Calculated properties

Task: estimate the DFT-r2SCAN result for luzonite-type InGa3N4.
Answer: computed minimum direct energy gap 1.34 eV
Experiment gives In0.25Ga0.75N (alloy, wurtzite, P63mc) a band gap of 2.71 eV (film, spectroscopic ellipsometry).